Calculated properties

Task: estimate the SevenNet-0 (machine-learned potential) result for SnGe₂O₆ in C222.
Answer: V/N 18.7 A^3/atom

Task: estimate the DFT (PBEsol) result for Be₃CdS₃Se in R3m.
Answer: electron band mass 0.39 m_e

Task: estimate the HSE06@PBE result for MoWO₆ in P4mm (-1.5% [100] uniaxial strain).
Answer: theoretical E_g 1.80 eV

Q: What does SevenNet-0 (machine-learned potential) give for Pt₃NiGe₂Si₂ in Pm?
A: The formation energy from the elements is -0.57 eV atom⁻¹.

Task: estimate the HSEsol result for ZnSnN₂ in P4̄m2.
Answer: theoretical E_g 0.90 eV

Task: estimate the DFT (r2SCAN) result for HgIn₅ in P6̄m2.
Answer: mean density of states in a window of roughly ±0.2 eV centred on E_F 0.421 states/eV per atom

Q: What does DFT (r2SCAN) give for ScTaC2 in R-3m (+1.6% biaxial strain in the (0001) plane, other dimensions held)?
A: The mean density of states in a window of roughly ±0.2 eV centred on E_F is 0.129 states/eV per atom, the strain energy is 11.35 meV per atom and the ⟨σ_∥⟩ (tension positive) is 9.322 GPa.

In experiments on unstrained LaH2 (Fm-3m), the volume is 15.17 Å³/atom (diffraction).
Task: estimate the DFT (r2SCAN) result for fluorite-type LaH₂ in Fm3̄m (+1.5% [001] uniaxial strain).
Answer: V/N 15.2 A^3/atom

Q: What does DFT (PBE) give for A15 Ta₃Sn?
A: The mean density of states in a window of roughly ±0.2 eV centred on E_F is 1.122 states/eV per atom.

Q: What does rev-vdW-DF2 give for Sn2SbS2I3 in Cmcm (+3% biaxial strain in the (010) plane)?
A: The maximum distance from S to its first-shell neighbors is 2.902 Å and the perpendicular strain ε_⊥ along the (010) normal is -2.320 %.

Task: estimate the MACE-MPA-0 (machine-learned potential) result for a 2D sheet of WS₂ (ε = +4.5% along the shortest lattice translation, zero transverse strain).
Answer: strain energy 23.37 meV per atom and uniaxial stress as force per unit width (positive for tension) 5.295 N/m

Q: What does DFT (LDA) give for Li₆CuZn in P6̄m2 (remark: without LO-TO splitting)?
A: The ω_max(Γ) is 481 cm^-1.

Task: estimate the DFT (PBEsol) result for WMoN₂ in P3̄m1 (+2% biaxial strain parallel to (112̄0)).
Answer: perpendicular strain ε_⊥ along the (112̄0) normal -1.413 %

Q: What does PBE+D3 give for In5As4Sb in Cm?
A: The formation energy from the elements is -0.22 eV atom⁻¹.

Q: What does DFT (PBEsol) give for NaGe₅ in P4̄2₁m (+1% [110] uniaxial strain)?
A: The theoretical E_g is 0.00 eV.

Q: What does DFT (r2SCAN) give for TiMoC₂ in P4/mmm?
A: The formation energy from the elements is -0.55 eV atom⁻¹.

Q: What does DFT (PBE) give for CsPbCl3 in Pm-3m (on the lattice of CsPbBr3)?
A: The mean nearest-neighbour (NN) spacing is 3.252 Å and the average distance from the Cl site to its 2 nearest neighbors is 3.003 Å.

Measurements on WSe2 (P63/mmc) find a smallest direct gap of 1.71 eV (2H, 77 K, A exciton transition energy, exciton binding not added).
Task: estimate the GW (G0W0@PBE) result for 2H-WSe₂ in P6₃/mmc.
Answer: theoretical minimum direct band gap 1.988 eV

Task: estimate the DFT (PBEsol) result for Al₂CTe in R3m (remark: without LO-TO splitting).
Answer: ω_max(Γ) 685 cm^-1

Q: What does DFT (r2SCAN) give for WSe3 in P6/mmm?
A: The mean density of states in a window of roughly ±0.4 eV centred on E_F is 0.652 states/eV per atom.

In the lab, PdSn4 (Ccce) shows a volume of 23.55 Å³/atom (diffraction).
Q: What does DFT (r2SCAN) give for PdSn₄ in Ccce?
A: The V/N is 24.1 A^3/atom.

In experiments on unstrained SrTiO3 (perovskite, Pm-3m), the band gap is 3.25 eV (indirect).
Task: estimate the PBE0 result for tausonite (SrTiO₃) (-1% biaxial strain parallel to (110)).
Answer: theoretical E_g 3.97 eV

Q: What does rigid-ion Morse (force field) give for cubic BaTiO₃ (-3.6% [111] uniaxial strain)?
A: The strain energy is 16.72 meV per atom and the axial stress under uniaxial loading (tensile positive) is -11.68 GPa.

Experiment gives TiAl3 (γ, I4/mmm) a formation enthalpy of -142.3 kJ/mol.
Q: What does DFT (PBE) give for L12 TiAl₃?
A: The formation energy from the elements is -0.38 eV atom⁻¹.

Task: estimate the DFT (PBE) result for InGaPSb in Pmm2 (+1.2% biaxial strain parallel to (100)).
Answer: V/N 28.6 A^3/atom

Q: What does PBE+D3(BJ) give for SbVSe₂Te₂ in P2/m?
A: The magnetic moment per atom is 0.00 μB/atom.

When SrO (Fm-3m) is measured, a = 5.14 Å (rock salt, 298 K) and the density is 4.99 g/cm³ (rock salt, 300 K, X-ray density).
Task: estimate the DFT (r2SCAN) result for rock-salt SrO.
Answer: lattice constant a 5.169 Å, volumetric mass density 4.982 g/cc and mean nearest-neighbour (NN) spacing 2.585 Å

Q: What does DFT (r2SCAN) give for a 2D sheet of SnZrS₂Te₂ (in-plane strain: -0.75%, biaxial)?
A: The mean density of states in a window of roughly ±0.2 eV centred on E_F is 0.259 states/eV per atom.

Q: What does PET-MAD-S 1.6 (machine-learned potential) give for YSc₄GaN₆ in Cmmm?
A: The formation energy from the elements is -1.76 eV atom⁻¹.

Task: estimate the DFT (PBEsol) result for a sheet of Bi2S3 (-2% biaxial strain in its plane).
Answer: E_vac − E_VBM 5.77 eV

Task: estimate the HSE06@PBE result for LaYAl₂O₆ in P4/mmm (sheared by +0.75% between the [110] and [001] axes).
Answer: theoretical E_g 4.85 eV

Q: What does DFT (PBEsol) give for KRbO₈I₂ in R3̄m?
A: The volumetric mass density is 3.331 g/cc, the mean nearest-neighbour (NN) spacing is 1.958 Å, the lattice constant a is 6.609 Å, the c-axis lattice parameter is 20.02 Å and the average distance from the Rb site to its 6 nearest neighbors is 2.824 Å.